How well do first-principles methods describe SrFeO2 (P4/mmm)?

### Lattice constant c
| source | value | notes |
|---|---|---|
| DFT-PBEsol | 3.475 Å | calculated |
| lab | 3.475 Å | diffraction |

### Volume
| source | value | notes |
|---|---|---|
| DFT (LDA) | 12.19 Å³/atom | calculated |
| SevenNet-l3i5 (machine-learned potential) | 14.43 Å³/atom | calculated |
| PET-OMat-S (machine-learned potential) | 14.33 Å³/atom | calculated |
| WC | 12.98 Å³/atom | calculated |
| DFT-r2SCAN | 13.65 Å³/atom | calculated |
| PW91 | 14 Å³/atom | calculated |
| r2SCAN+rVV10 | 13.45 Å³/atom | calculated |
| DFT-PBEsol | 12.88 Å³/atom | calculated |
| CHGNet 0.3.0 (machine-learned potential) | 14.41 Å³/atom | calculated |
| lab | 13.84 Å³/atom | diffraction |

### Lattice constant a
| source | value | notes |
|---|---|---|
| DFT-PBEsol | 3.842 Å | calculated |
| lab | 3.991 Å | diffraction |
| lab | 3.991 Å | 295 K, synchrotron powder X-ray diffraction |